Within LDA, CoNi2Si6 (Immm) (uniaxially strained by -2% along [010]) is found to have an electronic density of states near the Fermi level (within about 0.2 eV) of 0.159 states/eV per atom.

MnCoPd3Fe3 (Pmm2) was studied in RPBE, where its electronic density of states near the Fermi level (within about 0.2 eV) equals 0.857 states/eV per atom, its spin polarization ratio near the Fermi energy equals -66.77 % and its maximum atom-resolved spin moment equals 3.714 μB.

MoCo2 (Fd-3m) (uniaxially strained by -0.75% along [001]) was studied in PBEsol, where its electronic density of states near the Fermi level (within about 0.2 eV) equals 1.656 states/eV per atom, its spin polarization ratio near the Fermi energy equals -19.90 %, its maximum atom-resolved spin moment equals 0.580 μB, its ΔE vs. the undeformed cell equals 0.702 meV per atom and its σ_uniaxial (tensile > 0) equals -2.473 GPa.

IrPt2NiSi4 (Pm) was studied in r2SCAN, where its electronic density of states near the Fermi level (within about 0.2 eV) equals 0.226 states/eV per atom.

Within PW91, cubic Laves phase lanthanum dialuminide is found to have an electronic density of states near the Fermi level (within about 0.2 eV) of 0.651 states/eV per atom.

In2Al2NSb3 (R3m) was studied in PBE, where its electronic density of states near the Fermi level (within about 0.2 eV) equals 0.214 states/eV per atom.

Within PBEsol, Zr4ZnGeC2 (P-6m2) is found to have an electronic density of states near the Fermi level (within about 0.2 eV) of 0.570 states/eV per atom.

Na6GeS (P-6m2) (at 4 GPa) was studied in PBE, where its electronic density of states near the Fermi level (within about 0.2 eV) equals 0.252 states/eV per atom.

Ba2FeMoSe6 (I4/m) (at 1.5 gigapascals) was studied in r2SCAN+rVV10, where its electronic density of states near the Fermi level (within about 0.2 eV) equals 0.793 states/eV per atom, its spin polarization ratio near the Fermi energy equals 4.90 % and its maximum atom-resolved spin moment equals 3.127 μB.

ZnSiPAs (R3m) was studied in WC, where its electronic density of states near the Fermi level (within about 0.2 eV) equals 0.261 states/eV per atom and its average Fermi velocity equals 4.154 10⁵ m/s.

Within LDA, CSi5 (P3m1) is found to have an electronic density of states near the Fermi level (within about 0.2 eV) of 0.138 states/eV per atom.

Within PBEsol, L12 Pd3Au (Pm-3m) (-2% biaxial strain in the (110) plane) is found to have an electronic density of states near the Fermi level (within about 0.2 eV) of 1.253 states/eV per atom, a ΔE vs. the undeformed cell of 10.27 meV per atom and an average in-plane stress (σxx + σyy)/2 (tensile > 0) of -5.480 GPa.

Ta3NiSi4 (Pm) was studied in PBEsol, where its electronic density of states near the Fermi level (within about 0.2 eV) equals 0.438 states/eV per atom.

Within PBEsol, TaW2 (Fmmm) (+2.4% uniaxial strain along [001]) is found to have an electronic density of states near the Fermi level (within about 0.2 eV) of 0.443 states/eV per atom, an average Fermi velocity of 7.801 10⁵ m/s, a ΔE vs. the undeformed cell of 8.322 meV per atom and a σ_uniaxial (tensile > 0) of 6.871 GPa.

HfRhGe (P-62m) (+2.25% equibiaxial strain in (0001)) was studied in r2SCAN, where its electronic density of states near the Fermi level (within about 0.2 eV) equals 0.692 states/eV per atom and its average in-plane stress (σxx + σyy)/2 (tensile > 0) equals 4.388 GPa.

Within WC, rutile ruthenium dioxide (at 4.5 gigapascals) is found to have an electronic density of states near the Fermi level (within about 0.2 eV) of 0.571 states/eV per atom.

Within PBEsol, ordered In0.6Ga0.4Sb (R3m) (remark: doubtful) is found to have an electronic density of states near the Fermi level (within about 0.2 eV) of 0.032 states/eV per atom.

Within PBEsol, InAuSb2 (P3m1) is found to have an electronic density of states near the Fermi level (within about 0.2 eV) of 0.535 states/eV per atom, an average Fermi velocity of 6.475 10⁵ m/s, a C11 of 46.55 GPa, a C12 of 46.02 GPa, a C13 of 50.98 GPa and a C33 of 94.34 GPa.

Within PBE, Pd2Ni2GeSi3 (Pm) (uniaxially strained by +1.5% along [001], zero transverse strain) is found to have an electronic density of states near the Fermi level (within about 0.2 eV) of 0.349 states/eV per atom, a ΔE vs. the undeformed cell of 2.050 meV per atom and a σ_uniaxial (tensile > 0) of 3.035 GPa.

Within revTPSS, lutetium hexaboride (Pm-3m) is found to have an electronic density of states near the Fermi level (within about 0.2 eV) of 0.112 states/eV per atom.

Within PBE, BaCuCoAs2 (I-4m2) (-3% biaxial strain parallel to (001), zero out-of-plane strain) is found to have an electronic density of states near the Fermi level (within about 0.2 eV) of 0.816 states/eV per atom, a spin polarization ratio near the Fermi energy of -18.84 %, a maximum atom-resolved spin moment of 0.622 μB, a ΔE vs. the undeformed cell of 18.79 meV per atom and an average in-plane stress (σxx + σyy)/2 (tensile > 0) of -5.078 GPa.

Ti2W5 (Fmmm) (uniaxially strained by +1% along [100]) was studied in r2SCAN, where its electronic density of states near the Fermi level (within about 0.2 eV) equals 0.790 states/eV per atom.

Within PBEsol, Hf2NbMoN4 (P-6m2) (+1% biaxial strain parallel to (0001), zero out-of-plane strain) is found to have an electronic density of states near the Fermi level (within about 0.2 eV) of 0.444 states/eV per atom, a ΔE vs. the undeformed cell of 4.615 meV per atom and an average in-plane stress (σxx + σyy)/2 (tensile > 0) of 6.968 GPa.

Within LDA, Fe6PdNi (P4/mmm) is found to have an electronic density of states near the Fermi level (within about 0.2 eV) of 1.037 states/eV per atom, a spin polarization ratio near the Fermi energy of -59.51 % and a maximum atom-resolved spin moment of 2.661 μB.

Within revPBE, HfTaNb2N4 (P2/m) (at 5 GPa) is found to have an electronic density of states near the Fermi level (within about 0.2 eV) of 0.369 states/eV per atom.

SrAu5 (P6/mmm) (uniaxially strained by +0.75% along [0001]) was studied in PW91, where its electronic density of states near the Fermi level (within about 0.2 eV) equals 0.334 states/eV per atom.

Within LDA, VMo2CrN4 (P-6m2) (+5.4% shear strain between [11-20] and [0001]) is found to have an electronic density of states near the Fermi level (within about 0.2 eV) of 0.456 states/eV per atom, a ΔE vs. the undeformed cell of 22.68 meV per atom and a τ_shear of 15.10 GPa.

D019 Fe3Ge was studied in PBEsol, where its electronic density of states near the Fermi level (within about 0.2 eV) equals 0.703 states/eV per atom, its spin polarization ratio near the Fermi energy equals -27.01 % and its maximum atom-resolved spin moment equals 2.079 μB. Measurements on it find an ordered moment of 2 μB (hexagonal kagome, Mn3Sn type, for Fe).

Si4Ge3 (C2/m) was studied in WC+SOC, where its electronic density of states near the Fermi level (within about 0.2 eV) equals 0.344 states/eV per atom.

Within LDA, TiMoPt3Co3 (P-4m2) is found to have an electronic density of states near the Fermi level (within about 0.2 eV) of 0.855 states/eV per atom, a spin polarization ratio near the Fermi energy of -10.04 % and a maximum atom-resolved spin moment of 0.491 μB.

AlW3Mo4 (P2) was studied in r2SCAN, where its electronic density of states near the Fermi level (within about 0.2 eV) equals 0.511 states/eV per atom.

Within PBE, AlCu (P4/mmm) is found to have an electronic density of states near the Fermi level (within about 0.2 eV) of 0.318 states/eV per atom, an average Fermi velocity of 9.228 10⁵ m/s, a directionally averaged bare plasma frequency of 8.222 eV, a basal-plane Drude plasma energy ħω_p of 7.648 eV, a c-axis unscreened plasma energy of 9.265 eV and an orientationally averaged ρλ figure of merit of 7.939 10⁻¹⁶ Ω m².